Simulation summary

[DFT (LDA)] Sr2RuSnO6 [C2/m], +1% biaxial strain in the (100) plane: density of states N(E) averaged over approximately EF ± 0.2 eV = 0.499 states/eV per atom, spin polarization near the Fermi level = -96.83 %, maximum atom-resolved spin moment = 1.317 μ_B
[DFT (PBE)] rutile GeO2 [P42/mnm], +2% biaxial strain in the (100) plane (remark: without LO-TO splitting): highest phonon wavenumber at q = 0 (without LO–TO splitting) = 763 cm^-1; vs lab value: unstrained GeO2 (rutile-type, P42/mnm): highest zone-centre phonon 873 cm⁻¹ (300 K, micro-Raman spectroscopy)
[PBE+U] BaMn2F7 [C2/c]: ΔEf = -3.27 eV atom⁻¹
[DFT (PBEsol)] CaSrZr2O6 [P4/mmm]: electron effective mass = 0.49 m_0